Simulation summary

We ran DFT (r2SCAN) on Cs2MnTe2 (Ibam, No. 72) (uniaxially strained by -1.5% along [010]) and found that its largest spin moment on one atom is 4.390 μB, its energy relative to the unstrained cell is 0.869 meV/atom and its uniaxial stress, positive in tension is -0.394 GPa.
When rutile GeO2 (P42/mnm, No. 136) (+1% equibiaxial strain in (001)) is calculated with GW (G₀W₀@PBE), the calculated band gap is 3.50 eV. When unstrained GeO2 (rutile, P42/mnm) is measured, the band gap is 4.68 eV (10 K, optical absorption).
When AlB2-type B2Mg (P6/mmm, No. 191) is calculated with DFT-PBEsol (remark: without LO-TO splitting), the highest zone-center phonon frequency is 692 cm⁻¹.
We ran DFT-PBE on AlGaSb2 (Cm, No. 8) (ordered Cm structure with 56% unlike-atom pairs) and found that its formation energy is -0.16 eV per atom.
When GeO4Si (F-43m, No. 216) is calculated with DFT-PBEsol, the volume is 18.9 Å³ per atom.
We ran MACE-MPA-0 (machine-learned potential) on MgPtTiO4 (Imma) and found that its lowest optical phonon at the zone centre (negative if imaginary) is -174.0 cm⁻¹.
When AsMgNa (P4/nmm, No. 129) (under 2 GPa pressure) is calculated with DFT (LDA), the calculated band gap is 1.09 eV.
When Cr8FeMn3O16 (Cm, No. 8) is calculated with DFT (r2SCAN), the largest spin moment on one atom is 4.450 μB.
We ran PBE+D3 on K3P (P63/mmc, No. 194) ([1-100]–[0001] shear strain: +5.4%) (remark: doubtful: the gap is so narrow that the bands may be inverted) and found that its mean electron effective mass is 0.11 electron masses.
We ran DFT (LDA) on InN2Sc (R-3m, No. 166) and found that its elastic constant C13 is 112.1 GPa, its elastic constant C33 is 376.1 GPa and its elastic constant C44 is 90.06 GPa.
When a two-dimensional structure of HfSeTe is calculated with DFT (LDA) (remark: without LO-TO splitting), the highest zone-center phonon frequency is 214 cm⁻¹.
When HfPb2S6Ti (Pmm2, No. 25) (under 4 GPa pressure) is calculated with DFT-PBE, the volume is 23.0 Å³ per atom.
When TiSiO4 (P-6m2) (+1% uniaxial strain along [1-100]) is calculated with rigid-ion Morse (force field) (remark: without LO-TO splitting), the highest zone-center phonon frequency is 1061 cm⁻¹.
When Cl3NbO (P42/mnm, No. 136) (under 1.5 GPa pressure) is calculated with DFT (LDA), the mean electron effective mass is 0.94 electron masses.
When S2Se4Sn3 (P-3m1, No. 164) (ordered P-3m1 structure with 33% unlike-atom pairs) is calculated with PBE+D3(BJ), the volume is 24.5 Å³ per atom.
When BaO3Zr (P63/mmc, No. 194) is calculated with DFT-PBEsol, the density is 6.052 g/cm³, the mean distance to the nearest neighbour is 2.220 Å, the lattice constant a is 5.973 Å, the lattice constant c is 14.74 Å and the mean distance from the Zr site to its 6 nearest neighbours is 2.091 Å. When BaO3Zr (perovskite type, Pm-3m) is measured, the density is 6.232 g/cm³ (X-ray cell volume).
We ran DFT (LDA) on NiZnGa4 (C2/m) (-2.25% biaxial strain in the (001) plane, other dimensions held) and found that its calculated band gap is 0.00 eV.
When Br5Cs2IPb2 (Cmmm, No. 65) (-0.8% equibiaxial strain in (010)) is calculated with DFT (LDA), the calculated smallest direct gap is 1.234 eV.
When HfS4Sn (Imma, No. 74) (-0.75% equibiaxial strain in (010)) is calculated with DFT-PBEsol (remark: doubtful: the gap is so narrow that the bands may be crossed or inverted), the calculated smallest direct gap is 0.096 eV.
We ran PBE+D3(BJ) on BiSbSeTe2 (R3m, No. 160) and found that its lattice constant a is 4.244 Å, its lattice constant c is 29.51 Å, its density is 7.197 g/cm³, its mean distance to the nearest neighbour is 3.018 Å, its shortest distance from Sb to its first shell of neighbours is 2.994 Å and its longest distance from Sb to its first shell of neighbours is 3.010 Å.
When CSnTi2 MAX phase is calculated with WC, the density of states within about 0.2 eV of the Fermi level is 0.448 states/eV per atom.
We ran MACE-MPA-0 (machine-learned potential) on HfO2 (P3221) and found that its volume is 22.9 Å³ per atom. Measurements on HfO2 (P21/c) find a volume of 11.53 Å³/atom (diffraction).
We ran DFT-PBE on CuZnInSb2 (Pmmm) (at 1.5 GPa) and found that its volume is 23.0 Å³ per atom.
When K2Ag2SeTe (P4mm) (+2.4% uniaxial strain along [001], other dimensions held) is calculated with PET-OMat-S+D3(BJ) (machine-learned potential), the energy relative to the unstrained cell is 2.363 meV/atom and the uniaxial stress, positive in tension is 1.120 GPa.